Simulation summary

| compound | space group | case | functional | result | measured |
|---|---|---|---|---|---|
| Mg6Pd8BiAs | P2/m | - | r2SCAN | D_calc 8.142 g/cm^3; average nearest-neighbor distance 2.683 angstrom; length of lattice vector a 7.869 angstrom; unit-cell parameter b 4.492 angstrom; unit-cell parameter c 7.872 angstrom; lattice parameter β (conventional cell) 110.1 deg | - |
| Mo2Al3 | I4/mmm | ε_biax = +1.2% in the (001) plane | r2SCAN | length of lattice vector a 3.367 angstrom; unit-cell parameter c 13.66 angstrom; D_calc 5.853 g/cm^3; average nearest-neighbor distance 2.613 angstrom; shortest center-to-vertex distance in the Al coordination polyhedron 2.679 angstrom; distance from aluminum to the furthest atom in its first coordination sphere 2.894 angstrom | - |
| Ti5Mg2 | C2/m | uniaxial [010] strain of +2.25% | r2SCAN | density of states N(E) averaged over approximately E_F ± 0.2 eV 1.238 states/eV per atom; energy relative to the unstrained structure 1.321 meV per atom; uniaxial tensile stress (negative in compression) 1.294 GPa | - |
| LiH2I | P21/m | +1.5% biaxial strain in the (001) plane, other dimensions held | HSE06+BSE | first bright exciton energy E_X 4.656 eV; refractive index at 589 nm including excitonic effects 1.978 | - |
| RbRuS2 | C2/c | pressurized to 1.5 GPa | LDA | calculated energy gap 0.0 eV | - |
| C6H10Cl4N4Pt | P-1 | pressurized to 3 GPa | r2SCAN+D3(BJ)-ATM | average volume per atom 11 A^3/atom | C6H10Cl4N4Pt (P-1) at ambient pressure: volume = 12.15 Å³/atom (293 K, diffraction) |
| Nb2W7 | P-3m1 | - | r2SCAN | D_calc 16.65 g/cm^3; average nearest-neighbor distance 2.747 angstrom; length of lattice vector a 4.517 angstrom; unit-cell parameter c 8.311 angstrom; Nb-site bond length averaged over the 14 nearest neighbours 2.952 angstrom | - |
| Co2NiAl3 | P4/mmm | - | PBEsol | optical reflectivity at a wavelength of 589 nm 46.58 %; real refractive index (589 nm) 2.274; optical extinction coefficient at a wavelength of 589 nm 2.512; real refractive index (193 nm) 2.124; optical extinction coefficient at a wavelength of 193 nm 2.451 | - |
| Ca5In4Sn | P4/mmm | - | HSE06 | calculated energy gap 0.0 eV | - |
| P2S3 | Pnma | - | r2SCAN+D3(BJ) | directional harmonic mean hole mass ⟨1/m_h*⟩⁻¹ 0.622 mₑ | - |
| IrSn | Pm-3m | - | MACE-MPA-0 (machine-learned potential) | average volume per atom 18 A^3/atom | IrSn (P63/mmc): volume = 19.05 Å³/atom (diffraction) |
| PtHgF6 | R-3 | in the unit cell of NiHgF6 | TASK | calculated minimum direct energy gap 2.779 eV | - |
| InAlB2N4 | I-42m | - | HSE06 | average electron effective mass 0.37 mₑ | - |
| Mg2SiO4 | P-3m1 | - | PBEsol | average volume per atom 10 A^3/atom | Mg2SiO4 (Pnma): volume = 10.34 Å³/atom (296 K, diffraction) |
| Pd7Li3 | C2/m | - | PET-OMat-S (machine-learned potential) | E_f -0.3 eV/atom | - |
| Nb2NiCo3 | R-3m | - | MACE-MPA-0 (machine-learned potential) | E_f -0.2 eV/atom | - |